Simulation summary

According to PBEsol, Ba2FeO5 (space group I4mm) (ferromagnetic alignment) has a magnetization M of 0.25 μB per atom.
At the BEEF-vdW level, CSe2 (space group P63/mmc) shows a DOS within ~0.2 eV of E_F of 0.652 states/eV per atom and a total energy with respect to the Cmce structure of 1065 meV atom⁻¹.
According to HSE12s, S (space group P-1) has a calculated E_g of 3.32 eV. Measurements on S (native sulfur, Fddd) find a band gap of 2.6 eV (approximate).
At the HSE12s level, VW3Se7Te (space group P3m1) shows a calculated E_g of 0.00 eV.
At the LDA level, Sr2GeO2S2 (space group C2/m) shows a calculated lowest direct band-gap energy E_dir of 2.118 eV.
According to r2SCAN, Ni2BC (space group P-1) has a crystal density of 6.928 g/cm³ and a mean nearest-neighbor separation of 1.778 Å.
According to r2SCAN, TiPd7 (space group P-6m2) has a heat of formation of -0.34 eV atom⁻¹.
At the HSE06 level, Y2CoCrO6 (space group R-3) shows a calculated E_g of 3.37 eV.
According to r2SCAN, Ag2ZnF4 (space group Aem2) (remark: doubtful: it includes the strain energy of another functional's geometry) has a heat of formation of -1.62 eV atom⁻¹.
According to PBEsol+SOC, Ti2IrRhCo2Al2 (space group P-4m2) has a magnetization M of 0.24 μB per atom.
At the SevenNet-l3i5 (machine-learned potential) level, V6WNb (space group P4/mmm) shows a bulk modulus B_0 of 225 GPa.
According to r2SCAN, SrCaSnPbTe4 (space group P2/m) has an atomic volume of 34.8 Å³/atom.
At the HSE06 level, Sn4Co2PdNi (space group Amm2) (remark: doubtful: it includes the strain energy of another functional's geometry) shows a heat of formation of 0.15 eV atom⁻¹.
According to OFR2, Pb4P5N3 (space group R3) has a heat of formation of 0.17 eV atom⁻¹.
At the PBEsol level, ordered Hg0.25Mg0.75Se0.75Te0.25 (space group P3m1) shows a bulk modulus B_0 of 44 GPa.
According to r2SCAN, RhSn4 (space group P3121) (at 1.5 GPa) has a lattice parameter a of 6.791 Å, a unit cell dimension c of 8.610 Å, a crystal density of 8.370 g/cm³, a mean nearest-neighbor separation of 2.749 Å, a shortest center-to-vertex distance in the Rh coordination polyhedron of 2.717 Å and a longest Rh–neighbour distance in the first coordination sphere of 2.842 Å. In experiments on RhSn4 (P3121) at ambient pressure, a = 6.784, c = 8.616 Å (single crystal, 300 K, X-ray diffraction).
At the PBEsol level, TaNi3 (space group Pmmn) (biaxially strained by -0.5% in the (001) plane) shows a DOS within ~0.2 eV of E_F of 0.608 states/eV per atom, an energy relative to the unstrained structure of 0.788 meV atom⁻¹ and a mean biaxial stress (tension positive) of -2.030 GPa.
At the r2SCAN+rVV10 level, IrI3 (space group R-3) shows a crystal density of 7.262 g/cm³, a mean nearest-neighbor separation of 2.670 Å, a lattice parameter a of 6.826 Å, a unit cell dimension c of 19.48 Å and a mean bond length between the Ir site and its 6 nearest neighbours of 2.673 Å. When IrI3 (monoclinic, C2/m) is measured, the density is 7.4 g/cm³.
At the HSE06+BSE level, Rb2MgMnF6 (space group P4/mmm) (remark: not the ground state) shows a lowest direct exciton binding energy of 1.994 eV and a BSE refractive index at 589 nm of 1.472.
At the WC level, Pt7Al (space group Fm-3m) (cell parameters taken from Hg7Al) shows a DOS within ~0.2 eV of E_F of 2.222 states/eV per atom.
At the PET-OMAD-S (machine-learned potential) level, NbV2Ge2Si4 (space group Fmm2) shows a heat of formation of -0.41 eV atom⁻¹.
According to r2SCAN, Ag2CdSnSe4 (space group Ama2) has a DOS within ~0.4 eV of E_F of 0.317 states/eV per atom and an energy relative to the ordered I-42m structure of 88.18 meV atom⁻¹.
According to MACE-MPA-0 (machine-learned potential), VCr2B4 (space group Immm) has a Voigt–Reuss–Hill shear modulus of 221.9 GPa, a Hill Young's modulus E_H of 539.4 GPa, a Poisson's ratio ν_H in the Hill approximation of 0.215, a polycrystalline longitudinal sound velocity of 10.29 km/s, a shear sound speed (polycrystalline) of 6.195 km/s and a Θ_D (elastic) of 1014 K.
At the LDA level, wurtzite CdO (space group P63mc) (started as wurtzite) shows an elastic constant C44 of 17.61 GPa, a Poisson's ratio ν_H in the Hill approximation of 0.436, a polycrystalline longitudinal sound velocity of 4.396 km/s, a shear sound speed (polycrystalline) of 1.482 km/s and a Θ_D (elastic) of 201.6 K. As measured, CdO (cubic, Fm-3m) has a Debye temperature of 415 K.